BiAsN2F2 (space group C2/c), +1.5% shear strain between [001] and [010]
functional: PBE0@PBE
remark: doubtful: the k-points may have missed a band edge, or a crossing of bands
calculated electronic band gap: 3.84 eV

Hf3TiCN3 (space group P4mm), +2% biaxial strain parallel to (110), zero out-of-plane strain
functional: MS2
DOS within ~0.2 eV of EF: 0.315 states/eV per atom

Ga3AlP2Sb2 (space group Amm2)
functional: PBE+D3(BJ)
ΔHf: -0.21 eV atom⁻¹

Ge4N4OS (space group Cm), +1% uniaxial deformation along [010]
functional: HSE06@PBE
calculated electronic band gap: 4.11 eV

SrCaVO4 (strontium calcium vanadium oxide) (space group I4mm), -1.6% uniaxial deformation along [001]
functional: revPBE
DOS within ~0.2 eV of EF: 0.339 states/eV per atom
electron spin polarization in an energy window around EF: 84.57 %
maximum spin magnetic moment on a single atom: 0.752 μB

Mo2S3Te (space group P3m1), -4.5% biaxial strain in the (0001) plane
functional: LDA+SOC
average electron effective mass: 0.49 m₀

SrLuCuS3 (space group Cmcm)
functional: MACE-MPA-0 (machine-learned potential)
volume: 21.1 Å3/atom
experimental value: volume 21.15 Å³/atom (298 K, diffraction)

BiAl3O6 (bismuth aluminum oxide) (space group R3)
functional: SevenNet-0 (machine-learned potential)
elastic stiffness c44: 70.85 GPa
Poisson's ratio from the Hill-averaged bulk and shear moduli: 0.276
isotropic aggregate VP: 6.561 km/s
transverse acoustic velocity vT in polycrystalline form: 3.649 km/s
θD^el: 558.5 K

Ti5CN4 (space group R-3m), lattice parameters set to Hf5CN4 values
functional: DFT (LDA)
avg. NN distance rNN: 2.231 angstrom
average Ti-site bond length (6 nearest neighbors): 2.245 angstrom

rock-salt CaS (space group Fm-3m), +1.5% biaxial strain in the (001) plane
functional: DFT-r2SCAN
calculated Eg^dir: 3.640 eV
experimental value: unstrained CaS (NaCl type, Fm-3m): smallest direct gap 5.34 eV (single crystal, 2 K, direct gap at X point)

CuAlTi2O6 (copper aluminum titanium oxide) (space group R3), +2.4% biaxial strain parallel to (0001), zero out-of-plane strain
functional: DFT-r2SCAN
remark: doubtful
static k value: 31.6

Na2O6IBr (space group Cm)
functional: DFT-PBEsol
average Na-site bond length (12 nearest neighbors): 3.182 angstrom